{"formula": "GaAl3PAs3", "sg": "#160", "xc": "PBE+D3(BJ)", "remark": "doubtful: it includes the strain energy of another functional's geometry", "formation energy per atom [eV per atom]": -0.43}
{"formula": "ZnPtF6", "sg": "R-3", "case": "Sb substituting for Zn, 1 in 4", "xc": "PBEsol", "remark": "doubtful", "cell spin magnetic moment [μB]": 1, "largest local magnetic moment (spin contribution) [μB]": 0.170}
{"formula": "LaCo2As2", "sg": "#139", "xc": "rSCAN", "magnetic moment [Bohr magnetons per atom]": 0.40, "experiment": "net moment = 0.176 μB/atom (with 1.98 Co atoms per formula unit, at 10 K, from the magnetisation in a field, on a polycrystal)"}
{"formula": "TaNbP2", "sg": "#7", "case": "(010) face, thickness t = 14.1 Å", "xc": "PBEsol", "surface formation energy [J/m²]": 2.64}
{"formula": "aluminium phosphate", "sg": "#82", "xc": "MACE-MPA-0+D3(BJ) (machine-learned potential)", "V/N [Å3/atom]": 15.4, "experiment": "AlPO4 (P3121): volume = 12.89 Å³/atom (diffraction)"}
{"formula": "TaMoS4", "sg": "#59", "xc": "LDA", "remark": "doubtful: it includes the strain energy of another functional's geometry", "formation energy per atom [eV per atom]": -1.16}
{"formula": "wurtzite zinc telluride", "case": "(11-20) face, thickness t = 8.6 Å", "xc": "HSE06@PBE", "IP [eV]": 5.83, "experiment": "ZnTe (cubic): ionisation energy = 5.76 eV (298 K, photoelectric threshold)"}
{"formula": "potassium chloride", "case": "(001) face, thickness t = 15.6 Å", "xc": "PBE", "remark": "doubtful: it includes the strain energy of another functional's geometry", "surface formation energy [J/m²]": 0.16, "experiment": "surface energy = 0.11 J/m² (single crystal, (001) face, 298 K, in air, cleavage)"}
{"formula": "α-bismuth", "case": "(0001) face, thickness t = 7.7 Å", "xc": "LDA", "electron work function [eV]": 4.42, "experiment": "Bi (R-3m): work function = 4.32 eV (photoelectric)"}
{"formula": "W3MoO12", "sg": "Amm2", "case": "F substituting for O (site 4 of 5), 1 in 24", "xc": "PBEsol", "lattice constant a [Å]": 5.313, "b lattice parameter [Å]": 10.63, "unit-cell parameter c [Å]": 7.818, "mean dopant–nearest-neighbour distance [Å]": 1.997, "volumetric strain based on volume per atom [%]": -0.296}
{"formula": "willemite-II silicon nitride", "sg": "#220", "case": "substitutional C on the N site (C_N), 1 in every 16 substituted", "xc": "PBE+D3", "largest local magnetic moment (spin contribution) [μB]": 0.787}
{"formula": "MgCdSSe", "sg": "#156", "case": "neutral Cd vacancy (V_Cd), 36-atom host supercell, chemical potentials taken from the elemental phases", "xc": "PBE", "ΔE_f [eV]": 3.40}